Task: estimate the DFT-PBEsol result for ScGaAlN3 in I4mm (at 7.5 GPa).
Answer: volume 9.5 Å³ per atom

Q: What does HSE12 give for AlGa2Ni2 in P-3m1?
A: The volume is 13.5 Å³ per atom.

As measured, AlLiGe (F-43m) has a volume of 17.81 Å³/atom (293 K, diffraction).
Task: estimate the DFT (r2SCAN) result for AlLiGe in F-43m.
Answer: volume 17.7 Å³ per atom

Q: What does MACE-MPA-0 (machine-learned potential) give for AlAg6 in C2/m?
A: The volume is 17.6 Å³ per atom.